Simulation summary

r2SCAN gives trigonal Ag1 Sb2 (P-3m1) an average volume per atom of 25.7 A^3/atom.
r2SCAN gives hexagonal In1 Mg2 (P-62m) an average volume per atom of 22.8 A^3/atom.
HSE06 gives tetragonal ordered Fe₄CoSn₀.₅Si₀.₅ (I4/mmm) an average volume per atom of 12.9 A^3/atom.
LDA predicts that trigonal ordered Rb₀.₅Cs₀.₅ZnAs (P-3m1) has an average volume per atom of 27.7 A^3/atom.
HSE06 gives cubic palladium monogermanide (P2₁3) (at 15 gigapascals) an average volume per atom of 14.3 A^3/atom. In the lab, PdGe (Pnma) at ambient pressure shows a volume of 15.75 Å³/atom (diffraction).
HSE06+D3(BJ) gives monoclinic diindium pentatelluride (C2/m) (+0.75% axial strain in the [010] direction) an average volume per atom of 31.8 A^3/atom. As measured, unstrained In2Te5 (C2/c) has a volume of 35.19 Å³/atom (diffraction).
PBEsol predicts that Mg2CdZnTe4 (Cm) (+1.5% uniaxial strain along [010]) has an average volume per atom of 32.3 A^3/atom.
mBEEF predicts that rhombohedral ordered PbS₀.₂₅Se₀.₅Te₀.₂₅ (R3m) (at 2 gigapascals) has an average volume per atom of 28.8 A^3/atom.
rev-vdW-DF2 predicts that rhombohedral silicon phosphide (R-3m) (under biaxial strain of -1% in the (0001) plane) has an average volume per atom of 20.1 A^3/atom. In the lab, unstrained SiP (Cmc21) shows a volume of 20.64 Å³/atom (293 K, diffraction).
HSE06 predicts that tetragonal Hf2 N1 Ta1 Ti1 (P4/mmm) has an average volume per atom of 16.5 A^3/atom.
MS1 gives tetragonal Al2 B1 Ga1 N4 (I-4) (at 4 gigapascals) an average volume per atom of 9.2 A^3/atom.
MS0 predicts that LaO2 (Amm2) has an average volume per atom of 15.5 A^3/atom.
rVV10 gives HfSn3S8 (P-3m1) an average volume per atom of 23.5 A^3/atom.
PET-OMAD-S (machine-learned potential) gives cubic V1 W1 (Pm-3m) (m/n superlattice, m = 1, n = 1) an average volume per atom of 14.2 A^3/atom.
HSE06 predicts that SiGe9 (R3m) has an average volume per atom of 22.6 A^3/atom.
HSE06 predicts that cubic As1 B4 N3 (P-43m) has an average volume per atom of 7.6 A^3/atom.
HSEsol predicts that famatinite (Cu₃SbS₄) has an average volume per atom of 19.0 A^3/atom. Experimentally, it has a volume of 19.49 Å³/atom (diffraction).
PET-MAD-S 1.6 (machine-learned potential) predicts that In4LaY (F-43m) has an average volume per atom of 26.4 A^3/atom.
PET-MAD-S 1.6 (machine-learned potential) gives Ga2Al2BiSb3 (C2) an average volume per atom of 29.9 A^3/atom.
PBEsol gives Zn2VN3 (Cmc21) an average volume per atom of 11.3 A^3/atom.
HSE06 gives zincblende beryllium sulfide (F-43m) an average volume per atom of 14.3 A^3/atom.
r2SCAN+SOC predicts that tetragonal Ga1 Hf1 Ni6 (P4/mmm) has an average volume per atom of 11.8 A^3/atom.
r2SCAN+SOC gives tetragonal V2 W1 (I4/mmm) an average volume per atom of 14.1 A^3/atom.
PBEsol predicts that tetragonal Ag1 Cd1 Sc1 Y1 (P4mm) has an average volume per atom of 22.1 A^3/atom.
WC predicts that tetragonal Ag2 Ca1 Ge2 (I4/mmm) has an average volume per atom of 20.2 A^3/atom. In experiments on Ag2 Ca1 Ge2 (I4/mmm), the volume is 20.49 Å³/atom (diffraction).
BEEF-vdW gives tetragonal Bi1 In1 O2 S1 (P4mm) an average volume per atom of 19.2 A^3/atom.
PBEsol predicts that trigonal strontium nitride (P-3m1) has an average volume per atom of 24.3 A^3/atom.
r2SCAN gives rhombohedral Li4 Ra1 Sb2 (R-3m) (under biaxial strain of +1% in the (0001) plane) an average volume per atom of 26.3 A^3/atom.
r2SCAN gives rhombohedral Ag1 K2 Rb3 Sb2 (R-3m) an average volume per atom of 39.3 A^3/atom.
PBEsol predicts that tetragonal As2 K1 Mg4 P1 (P4/mmm) has an average volume per atom of 24.3 A^3/atom.
MACE-MPA-0+D3(BJ) (machine-learned potential) gives Ca4N2ClI (P-6m2) an average volume per atom of 20.3 A^3/atom.
EAM (force field) predicts that PtAu3 (P4/mmm) has an average volume per atom of 16.5 A^3/atom.